DFT results

| Formula | Space group | Functional | V/N [Å³ per atom] | measured |
|---|---|---|---|---|
| anatase HfO₂ | - | PBE | 14 | HfO2 (P21/c): volume 11.53 Å³/atom (diffraction) |
| HgCu₃C | Pm3̄m, cubic | PBE | 13 | - |